First-principles data

- hcp titanium: DFT-r2SCAN volume 17 Å³ per atom [measured: volume 17.66 Å³/atom (diffraction)]